Computed values

[linear response in r2SCAN] V6SiAs in F4_132, No. 210: electron-phonon coupling constant λ = 0.96
[linear response in PBEsol] NaBi2 in Cmmm: electron-phonon coupling constant λ = 0.94
[linear response in r2SCAN] NbGe2 in P6222, spin-orbit: if heavy: electron-phonon coupling constant λ = 0.75; vs measured: electron–phonon coupling constant 0.51 (single crystal, by McMillan's formula, inverted McMillan equation)
[linear response in PBEsol] ZrNb7 intermetallic in Im-3m, No. 229: electron-phonon coupling constant λ = 1.54
[linear response in r2SCAN] magnesium rhodium palladium arsenide (Mg4RhPd6As6) in Im-3m, No. 229, spin-orbit: if heavy: electron-phonon coupling constant λ = 0.49
[linear response in r2SCAN] Ga3Al4 intermetallic in R-3m, No. 166, spin-orbit: if heavy: electron-phonon coupling constant λ = 0.66
[linear response in r2SCAN] Zr8Tc intermetallic in C2/m, No. 12: electron-phonon coupling constant λ = 0.80
[linear response in r2SCAN] scandium molybdenum carbide (ScMoC2) in P6_3/mmc, No. 194, spin-orbit: if heavy: electron-phonon coupling constant λ = 2.71
[linear response in r2SCAN] Na2LiMgB6C6 in P312: electron-phonon coupling constant λ = 0.90
[linear response in r2SCAN] Ti4SiAs3 in P-6m2, No. 187, spin-orbit: if heavy: electron-phonon coupling constant λ = 0.29
[linear response in PBEsol] NbBe2C2 in P63/mmc: electron-phonon coupling constant λ = 0.79
[linear response in r2SCAN] TiNb4MoSn2 intermetallic in P-4m2, No. 115: electron-phonon coupling constant λ = 1.82
[linear response in r2SCAN] Nb4CoNi in P4/mcc, spin-orbit: if heavy: electron-phonon coupling constant λ = 0.63
[linear response in r2SCAN] strontium nickel silicide (SrNi2Si) in R-3m, No. 166: electron-phonon coupling constant λ = 0.32
[linear response in r2SCAN] niobium gallium germanide (Nb6GaGe) in Pm-3, No. 200: electron-phonon coupling constant λ = 2.57
[linear response in r2SCAN] Nb4C3O2 in R-3m: electron-phonon coupling constant λ = 1.66
[linear response in r2SCAN] Nb2V3Ge in P63/mmc: electron-phonon coupling constant λ = 0.97
[linear response in r2SCAN] Co3NiSi4 in R3: electron-phonon coupling constant λ = 0.28
[linear response in r2SCAN] Au2In3 intermetallic in P6_3/mmc, No. 194: electron-phonon coupling constant λ = 0.49
[linear response in r2SCAN] ScNb4C4N in P4/nmm, No. 129: electron-phonon coupling constant λ = 0.82
[linear response in r2SCAN] Na5B6C6 in P-31m, No. 162, spin-orbit: if heavy: electron-phonon coupling constant λ = 1.15
[linear response in r2SCAN] Chevrel phase CaMo6S8: electron-phonon coupling constant λ = 1.82
[linear response in r2SCAN] VRh3 intermetallic in Pm-3m, No. 221, spin-orbit: if heavy: electron-phonon coupling constant λ = 0.29
[linear response in r2SCAN] Zr5Mo intermetallic in C2/m, No. 12, spin-orbit: if heavy: electron-phonon coupling constant λ = 0.98
[linear response in r2SCAN] Heusler Ru2TiAl, spin-orbit: if heavy: electron-phonon coupling constant λ = 0.50
[linear response in r2SCAN] lithium praseodymium telluride (LiPrTe) in I4/mmm, No. 139: electron-phonon coupling constant λ = 0.28
[linear response in r2SCAN] Sc3O2N in P-3m1, No. 164: electron-phonon coupling constant λ = 0.60
[linear response in PBEsol] PdPb2Bi2 intermetallic in P4/nmm, No. 129: electron-phonon coupling constant λ = 0.99
[linear response in r2SCAN] yttrium indium oxide (YIn4O6) in I4/mmm, No. 139, spin-orbit: if heavy: electron-phonon coupling constant λ = 0.36
[linear response in r2SCAN] strontium calcium aluminum silicide (SrCa3Al3Si5) in P3m1, No. 156: electron-phonon coupling constant λ = 0.59
[linear response in r2SCAN] Y6Al2CH in Fm-3m, No. 225, spin-orbit: if heavy: electron-phonon coupling constant λ = 0.35
[linear response in r2SCAN] MgZnGa intermetallic in P6_3mc, No. 186: electron-phonon coupling constant λ = 0.58